Li₃PtPd₈ in R3̄m
functional: PBEsol
remark: without LO-TO splitting
highest-frequency Γ mode without LO–TO splitting: 316 cm^-1

carbon dioxide (CO₂) in Pnma
functional: r²SCAN+D3(BJ)
remark: without LO-TO splitting
highest-frequency Γ mode without LO–TO splitting: 2417 cm^-1
experimental value: CO2 (alpha-CO2 (cubic), Pa-3): highest zone-centre phonon = 2344 cm⁻¹ (film, 65 K, infrared transmission spectroscopy)

Ru₂NiSi₂ in P3m1
functional: MACE-MPA-0 (machine-learned potential)
remark: without LO-TO splitting
highest-frequency Γ mode without LO–TO splitting: 380 cm^-1

FeNi7B4 in Cmm2
functional: PBEsol
remark: without LO-TO splitting
highest-frequency Γ mode without LO–TO splitting: 568 cm^-1

Si₃As₄ in P4̄3m, -1.5% uniaxial strain parallel to [111]
functional: PBEsol
remark: without LO-TO splitting
highest-frequency Γ mode without LO–TO splitting: 427 cm^-1

CH₆F₆N₃As in R3̄m, pressure: 1.5 GPa
functional: HSE06+D3(BJ)
remark: without LO-TO splitting
highest-frequency Γ mode without LO–TO splitting: 3740 cm^-1

C₁₀H₈Br₂F₂N₂Pd in P1̄
functional: rVV10
remark: without LO-TO splitting
highest-frequency Γ mode without LO–TO splitting: 3136 cm^-1

AuCu₄In in Cmmm
functional: PET-OMat-S (machine-learned potential)
remark: without LO-TO splitting
highest-frequency Γ mode without LO–TO splitting: 209 cm^-1

LiRhSe₂ in R3̄m
functional: LDA
remark: without LO-TO splitting
highest-frequency Γ mode without LO–TO splitting: 242 cm^-1

Eu3ScPt4 in P4/mmm
functional: r2SCAN
remark: without LO-TO splitting
highest-frequency Γ mode without LO–TO splitting: 225 cm^-1

Na₃ClI₂ in Imm2
functional: MACE-MPA-0 (machine-learned potential)
remark: doubtful: it relaxed to a cell whose proportions differ from the given one's by over 8%; without LO-TO splitting
highest-frequency Γ mode without LO–TO splitting: 186 cm^-1

UCdO4 in R-3m, +4.5% biaxial strain in the (0001) plane, other dimensions held
functional: PBEsol
remark: without LO-TO splitting
highest-frequency Γ mode without LO–TO splitting: 624 cm^-1